Formula & Symmetry & Case & expt. & Theory & Remark & Result \\
\hline
Si$_5$CGe$_4$ & R3m & (11$\bar{2}$0) surface plane, 7.5 Å slab & - & PET-OMAD-S (machine-learned potential) & - & surface energy 0.93 J/m2 \\
Bi$_4$P$_4$Te$_3$S$_3$ & P2/m & - & - & PBEsol & - & density of states within about 0.4 eV of the Fermi level 0.401 states/eV per atom \\
VSSe & P6$_3$mc & - & - & PBE+D3(BJ) & - & lattice constant a 3.217 Å; lattice constant c 11.96 Å; density 5.020 g/cm³; mean distance to the nearest neighbour 2.388 Å; mean spacing of the layers 5.978 Å \\
Ti$_2$PtPdSi$_2$ & Pmn2$_1$ & (100) surface plane, 7.6 Å slab & - & RPBE & - & work function 4.35 eV \\
Fe & Fm$\bar{3}$m & (111) surface plane, 3.9 Å slab & - & PBEsol & doubtful & density of states within about 0.2 eV of the Fermi level 1.940 states/eV per atom \\
NaCl-type YbS & - & - & a = 5.677 Å (diffraction), density 7.38 g/cm³ & PBE & doubtful & lattice constant a 5.582 Å; density 7.833 g/cm³; mean distance to the nearest neighbour 2.791 Å; mean distance from S to its 6 nearest neighbours 2.791 Å \\
cristobalite-type GeO$_2$ & P4$_1$2$_1$2 & (001) surface plane, 18.0 Å slab & - & PBE & - & ionization potential 8.03 eV \\
AuSn & Cmcm & Vac$_{\mathrm{Au}}$[0], biaxially strained by -1.5% in the (11$\bar{2}$0) plane, supercell of 32 atoms, tin-rich & - & WC & doubtful: it includes the strain energy of another functional's geometry & formation energy 0.05 eV \\
Rb$_2$NiF$_6$ & Fm$\bar{3}$m & - & - & PBEsol & - & formation energy -2.23 eV/atom \\
Hf2IrPtSi2 & Pmc21 & - & - & PBEsol & - & density of states within about 0.4 eV of the Fermi level 0.468 states/eV per atom \\
Li2AgAl & F-43m & neutral Li vacancy (next to 4 Ag and 4 Li), 32-atom cell, from the pure elements & - & LDA & doubtful: it includes the strain energy of another functional's geometry & formation energy 1.60 eV \\
Ge$_3$N$_4$ & P31c & Vac$_{\mathrm{N}}$[0] (site 3 of 4), 28-atom simulation cell & - & LDA & doubtful & calculated widest gap near the Fermi level 0.566 eV \\
Nb$_5$Ge$_3$ & I4/mcm & Bi$_{\mathrm{Ge}}$ (9-fold site), 8.33% Bi substitution & - & PBE & - & density of states within about 0.4 eV of the Fermi level 0.488 states/eV per atom \\
KInTe$_2$ & I4/mcm & (101) surface plane, 11.3 Å slab & - & PET-MAD-S 1.6 (machine-learned potential) & - & surface energy 0.36 J/m2 \\
ordered Si$_{0.75}$Ge$_{0.25}$O$_2$ & P3 & - & - & rigid-ion Morse (force field) & - & volume 17.6 Å³/atom \\
orthorhombic ZnAs & - & (001) surface plane, 3.8 Å slab & - & PBE & - & surface energy 0.43 J/m2 \\
WMoS$_2$Se$_2$ & Pm & Sb$_{\mathrm{Se}}$ (site 1 of 4), 1 in every 8 substituted & - & MACE-MPA-0+D3(BJ) (machine-learned potential) & - & substitution energy 1.50 eV \\
Si3Ge3N8 & C2 & - & - & PBEsol & - & static dielectric constant 10.6 \\
Al5GaPAs2Sb3 & Pm & - & - & HSE06 & doubtful: it includes the strain energy of another functional's geometry & energy of mixing from Ga6PAs2Sb3 and Al6PAs2Sb3 in the Pm structure 8.776 meV/atom \\
Cd3SeS2 & Cmc21 & (110) surface, 12.6 Å film & - & Stillinger-Weber (force field) & - & surface energy 0.86 J/m2 \\
NiCu & P4/nmm & - & - & PBEsol & - & magnetic moment 0.17 μB/atom \\
Fe$_2$Co$_5$ & C2/m & (100) surface plane, 12.2 Å slab & - & PET-OMat-S (machine-learned potential) & - & surface energy 2.36 J/m2 \\
WMoSe3Te & - & sheet & - & r2SCAN+rVV10 & doubtful & electron affinity 4.04 eV \\
MgCdHgTe$_3$ & P3m1 & Ga$_{\mathrm{Mg}}$, 1 in every 4 substituted & - & r2SCAN & - & lattice constant a 4.643 Å; lattice constant c 11.23 Å; mean distance from the doped site to its 4 nearest neighbours 2.786 Å; change in volume per atom 0.263 % \\